Simulation summary

Crystal, Symmetry, System, Theory, Remark, Result, experiment
CaMgS2, #166, -, PBE, -, lowest optical phonon at the zone centre (negative if imaginary) 164.3 cm⁻¹; mean electronic relative permittivity 5.247; long-wavelength refractive index (mean over directions) 2.291; birefringence (extraordinary less ordinary index) 0.011, -
Sr2ZnMoO6, Fm-3m, at 2 GPa, PBEsol, -, theoretical band gap 2.0 eV, "Sr2ZnMoO6 (I4/m) at ambient pressure: band gap 2.7 eV (powder, diffuse reflectance)"
In3GaAsSb3, #38, -, PET-MAD-S 1.6 (machine-learned potential), -, energy of formation -0.3 eV per atom, -
LaNi2SnSi, #107, -, PBE, -, density 7.141 g/cm³; mean distance to the nearest neighbour 2.538 Å; lattice constant a 4.278 Å; lattice constant c 10.24 Å; mean distance from the Si site to its 4 nearest neighbours 2.329 Å, -
GaSe, I4/mcm, -2.4% uniaxial strain along [110], r2SCAN, -, mean transverse strain 0.519 %, -
Ba2ScMn3O7, #47, -, PBE+U, -, energy of formation -2.6 eV per atom, -
zinc-blende gallium monoarsenide, -, under +2.25% shear between [110] and [001], GFN1-xTB (tight binding), -, energy relative to the unstrained cell 1.367 meV/atom; shear stress 0.824 GPa, -
trigonal platinum dibismuthide, #157, -, LDA, -, volume 25 Å³ per atom, PtBi2 (Pa-3): volume 25.09 Å³/atom (diffraction)
In3P2As, #119, -, GFN1-xTB (tight binding), -, lowest optical phonon at the zone centre (negative if imaginary) 36.77 cm⁻¹, -
Fe2OS, #160, -, SCAN, -, mean Fermi velocity 1.478 10⁵ m/s; largest spin moment on one atom 3.348 μB, -
HfPtS4, #10, -, PBE+D3(BJ), -, theoretical smallest direct gap 0.917 eV, -
GdYTe2, #187, +2.4% (11-20) biaxial strain, SevenNet-l3i5 (machine-learned potential), -, "energy relative to the unstrained cell 10.42 meV/atom; mean in-plane stress, positive in tension 2.343 GPa", -
CrTiCN, Cm, -, PBEsol, -, volume 9 Å³ per atom, -
TaMo3, #65, -, PBEsol, -, "density of states within about 0.2 eV of the Fermi level 0.470 states/eV per atom; mean Fermi velocity 7.107 10⁵ m/s; Drude plasma energy (mean over directions) 7.202 eV; resistivity times mean free path, ρλ (mean over directions) 8.395 10⁻¹⁶ Ω m²", -
rock-salt sodium iodide, -, -, r2SCAN, -, lattice constant a 6.468 Å; density 3.680 g/cm³; mean distance to the nearest neighbour 3.234 Å, "a = 6.462 Å (NaCl structure), density 3.667 g/cm³ (cubic, 298 K)"
In2ScAlN4, Pm, on the lattice of In2GaAlN4, PET-OMat-S (machine-learned potential), without LO-TO splitting, top optical phonon 666 cm⁻¹, -